[DFT (r2SCAN)] zincblende zinc sulfide, +0.5% isotropic strain within the (111) plane: atomic volume = 20 Å3/atom [experimental value: unstrained ZnS (F-43m): volume 19.09 Å³/atom (diffraction)]
[DFT-PBE] ZrSnS4, sheet: calculated bandgap = 0.3 eV
[DFT (LDA)] Ge2Bi2Te5 (space group Cm): calculated direct band gap = 0.339 eV
[DFT-PBEsol] TaVO5 (space group I4mm), at p = 4 GPa: atomic volume = 16 Å3/atom [experimental value: TaVO5 (Pnma) at ambient pressure: volume 16.19 Å³/atom (diffraction)]
[HSE03] ordered Al0.5In1.5O3 (space group R3), +1.6% (0001) biaxial strain, out-of-plane dimension fixed: calculated bandgap = 2.6 eV
[DFT (r2SCAN)] AgCrZrS4 (space group P2/m) (remark: doubtful: it includes the strain energy of another functional's geometry): formation enthalpy = -1.2 eV per atom
[SevenNet-l3i5 (machine-learned potential)] aluminum monoxycarbide (Al2CO) (space group R3m): softest optical mode frequency at q = 0 (negative if unstable) = 182.6 cm-1
[PET-OMat-S (machine-learned potential)] CoPd3Fe2 (space group Amm2): shear modulus (VRH average) = 46.01 GPa, E_Hill = 124.6 GPa, isotropic Poisson ratio (VRH) = 0.354, speed of sound (longitudinal, polycrystalline) = 4.541 km/s, isotropic aggregate V_S = 2.158 km/s, Debye temperature from elastic constants = 301.9 K
[HSE06@PBE] CsPbSnI5 (space group Fmmm): calculated bandgap = 2.4 eV
[PET-MAD-S 1.6 (machine-learned potential)] ordered Si0.5Ge0.25Sn0.25 (space group R3m), +2.4% strain along [1-100], no Poisson relaxation (remark: without LO-TO splitting): highest-frequency Γ mode without LO–TO splitting = 380 cm-1
[DFT-PBE] cesium oxide (Cs2O) (space group R-3m): length of lattice vector a = 4.242 Å, lattice parameter c = 22.58 Å, mass per unit volume = 3.989 g cm⁻³, average nearest-neighbor distance = 2.881 Å, shortest bond length from O to its first coordination sphere = 2.881 Å, maximum first-shell O–neighbour separation r_max = 2.881 Å [experimental value: a = 4.256, c = 18.99 Å (anti-CdCl2 type, single crystal, single-crystal X-ray diffraction), density 4.68 g/cm³]
[LAK] HfZrTi2O8 (space group C2/m): effective mass of electrons = 1.01 mₑ
[DFT-PBE] monoclinic Ba2BiTaO6: atomic volume = 16 Å3/atom
[HSE06@PBE] theta-alumina (space group C2/m), +2% (001) biaxial strain, out-of-plane dimension fixed: calculated direct band gap = 6.126 eV [experimental value: unstrained Al2O3 (α (sapphire), R-3c): band gap 8.8 eV]
[rev-vdW-DF2] Sn3CdO4 (space group C2/m): formation enthalpy = -1.2 eV per atom
[DFT (r2SCAN)] Pt2CoNiSi4 (space group Pm) (remark: doubtful: it includes the strain energy of another functional's geometry): formation enthalpy = -0.6 eV per atom